compound & symmetry & system & functional & remark & result & observed \\
\hline
Pb$_5$S$_2$SeTe$_2$ & #107 & - & DFT (PBEsol) & - & volume 30 Å³ per atom & - \\
Mg$_6$Pd$_4$ZnCdSi$_4$ & #8 & - & r2SCAN meta-GGA & - & volume 17 Å³ per atom & - \\
Ru$_2$CoPt$_4$Cu & #123 & -1% biaxial strain in the (001) plane & DFT (PBEsol) & - & volume 14 Å³ per atom & - \\
GdAgOTe & #129 & - & DD-r2SCANH & - & largest spin moment on one atom 6.943 μB & - \\
Cs2Na2NiPdSe4 & Pmm2 & - & HSE06 hybrid DFT & - & formation energy -0.9 eV per atom & - \\
La$_2$Au$_6$Al & #164 & +1.6% uniaxial strain along [0001] & r2SCAN meta-GGA & - & lattice constant a 6.315 Å; lattice constant c 5.657 Å; density 12.63 g/cm³; mean distance to the nearest neighbour 2.744 Å; shortest distance from Au to its first shell of neighbours 2.616 Å; longest distance from Au to its first shell of neighbours 3.407 Å & - \\
PbSnTe$_2$ & #123 & -2.25% biaxial strain in the (001) plane, other dimensions held & r2SCAN meta-GGA & - & mean distance to the nearest neighbour 3.154 Å; shortest distance from Pb to its first shell of neighbours 3.154 Å; longest distance from Pb to its first shell of neighbours 3.235 Å & - \\
ordered Sn$_{0.6}$Ge$_{0.4}$ & #44 & -1.5% uniaxial strain along [001], other dimensions held & GFN1-xTB (tight binding) & - & energy relative to the unstrained cell 1.554 meV/atom; uniaxial stress, positive in tension -1.157 GPa & - \\
BaCuZn$_2$ & #63 & -0.75% uniaxial strain along [100] & PET-OMat-S (machine-learned potential) & - & energy relative to the unstrained cell 0.173 meV/atom; uniaxial stress, positive in tension -0.314 GPa & - \\
Pd7PbP2 & I4/mmm & +2.4% biaxial strain in the (001) plane & DFT-LDA & doubtful & density of states within about 0.2 eV of the Fermi level 0.521 states/eV per atom & - \\
ZrSnSi$_2$O$_8$ & #82 & +1.5% biaxial strain in the (001) plane & mBJ & doubtful & hole mass (harmonic mean over directions) 2.030 m_e & - \\
PdGeS$_2$Se & #12 & +1.5% biaxial strain in the (010) plane & r2SCAN+rVV10 & - & calculated smallest direct gap 1.597 eV & - \\
HfZr$_2$S$_5$Te & #1 & -1% biaxial strain in the (001) plane & LC-ωPBE & - & calculated band gap 5.7 eV & - \\
TiAl$_2$ & #65 & +2.25% shear strain between [001] and [010] & v2-sregTM & - & reflectance at 589 nm 56.14 %; refractive index at 589 nm 3.133; extinction coefficient at 589 nm 3.390; refractive index at 193 nm 1.188; extinction coefficient at 193 nm 3.159 & - \\
Ti4WC2N3 & R3m & - & DFT (PBEsol) & - & density 7.572 g/cm³; mean distance to the nearest neighbour 2.113 Å; lattice constant a 3.004 Å; lattice constant c 37.15 Å; mean distance from the W site to its 6 nearest neighbours 2.158 Å & - \\
Cd2SnSTeSe & Cmcm, no. 63 & - & PET-OMat-S (machine-learned potential) & - & formation energy -0.4 eV per atom & - \\
Sr$_{10}$N$_4$SeS$_3$ & #1 & -2% biaxial strain in the (010) plane & r2SCAN meta-GGA & - & electron effective mass 0.32 electron masses & - \\
ZrPdCuIn & #216 & - & PET-OMat-S (machine-learned potential) & - & formation energy -0.5 eV per atom & - \\
B20 MnSi & - & +1% uniaxial strain along [001] & DFT (PBEsol) & - & magnetic moment 0.5 μB per atom & unstrained MnSi (cubic B20, P213): saturation moment per atom = 0.2 μB (single crystal, SQUID magnetometry) \\
HgO & #221 & - & HSE06 hybrid DFT & - & density of states within about 0.2 eV of the Fermi level 0.290 states/eV per atom; mean Fermi velocity 2.029 10⁵ m/s & - \\
AuPTe & #8 & -1.2% uniaxial strain along [010] & DFT (PBEsol) & - & energy relative to the unstrained cell 1.136 meV/atom; uniaxial stress, positive in tension -1.437 GPa & - \\
Ge3Si4C3 & R3m & at 3 GPa & r2SCAN meta-GGA & - & density of states within about 0.2 eV of the Fermi level 0.137 states/eV per atom & - \\
Ta$_7$Pd$_6$ & #166 & on the lattice of Ta7Ni6 & HSE12s & - & density of states within about 0.4 eV of the Fermi level 0.633 states/eV per atom & - \\
FePt4Pd4 & I4/mmm & - & r2SCAN meta-GGA & - & magnetic moment 0.6 μB per atom & - \\